Calculated properties

| formula | space group | expt. | functional | V/N [A^3/atom] |
|---|---|---|---|---|
| hexagonal HfPo | P6_3/mmc | volume 23.95 Å³/atom (diffraction) | PET-MAD-S 1.6 (machine-learned potential) | 25.3 |